| compound | space group | case | lab value | functional | remark | result |
|---|---|---|---|---|---|---|
| NbSi3C4 | P-4m2 | - | - | GFN1-xTB (tight binding) | - | density of electronic states g(E) within roughly 0.2 eV on either side of the Fermi level 0.571 states/eV per atom; Hill-averaged shear modulus GH 81.26 GPa; Hill-averaged Young's modulus 210.3 GPa; elastic modulus C11 312.4 GPa; elastic modulus C12 72.05 GPa; elastic modulus C13 124.0 GPa |
| rock-salt PbTe | Fm-3m | - | shear modulus = 22 GPa (cubic, polycrystal, 293 K), Young's modulus = 58 GPa, Poisson's ratio = 0.27 (cubic, polycrystal, 293 K, isotropic average from single-crystal data), longitudinal speed of sound = 2910 m/s, or 2.91 km/s (rock-salt, ultrasonic), transverse speed of sound = 1559 m/s, Debye temperature = 125 K (cubic, single crystal) | PET-OMat-S (machine-learned potential) | - | Hill-averaged shear modulus GH 17.62 GPa; Hill-averaged Young's modulus 45.64 GPa; ν (Hill average) 0.295; polycrystalline longitudinal sound velocity 2.781 km/s; transverse elastic wave velocity in the polycrystal 1.500 km/s; Debye characteristic temperature from elastic data 151.7 K |
| Ba2CaWO6 | Fm-3m | -1.6% biaxial strain in the (001) plane | - | PBEsol | doubtful | direction-averaged hole mass mh (harmonic mean) 1.637 mₑ |
| TiSnS3Se | P3m1 | - | - | optB88-vdW | - | E_f -0.69 eV/atom |
| TeMoO6 | P4/mmm | at 4.5 GPa | - | r2SCAN | - | volume per atom 13.2 A^3/atom |
| PdCo3Ge2Si2 | Pm | - | - | SevenNet-l3i5 (machine-learned potential) | doubtful: it relaxed to a cell whose proportions differ from the given one's by over 8% | lowest optical phonon frequency at Γ (imaginary shown as negative) 77.14 1/cm |
| La4Mn3FeSi4 | I-42m | - | - | MS2 | doubtful | density of electronic states g(E) within roughly 0.4 eV on either side of the Fermi level 0.688 states/eV per atom; near-EF spin polarization -44.60 %; maximum site-projected spin moment 2.691 Bohr magnetons |
| Ti2HfCN2 | P3m1 | - | - | TPSS | - | E_f -1.56 eV/atom |
| WTiS3Se | P3m1 | - | - | r2SCAN | - | density of electronic states g(E) within roughly 0.2 eV on either side of the Fermi level 0.261 states/eV per atom |
| FeNi | P4/mmm | on the lattice of FePd | unstrained Fe0.5Ni0.5 (alloy, Fm-3m): saturation moment per atom = 1.65 μB (magnetisation) | PBE | - | total magnetic moment per atom 1.76 μB per atom |
| WMo3S6Se2 | Cm | at 2 GPa | - | r²SCAN+D3(BJ) | doubtful | electron band mass 0.55 mₑ |
| Pb2AlNbO6 | P4/mmm | +2% biaxial strain in the (100) plane | - | PBE | - | computed bandgap energy 1.10 eV |